Compound & Space group & System & Method & Remark & Work function Φ [eV] & experiment \\
\hline
(110) HfTaNbC3 surface & No. 107 & film thickness 4.5 Å & rSCAN & - & 3.26 & - \\
3R-NbSe2 & R3m & sheet, 4 layers & DFT (PBEsol) & doubtful: the result may have an error that comes from the set-up or the analysis & 5.62 & NbSe2 (P63/mmc): work function = 5.9 eV \\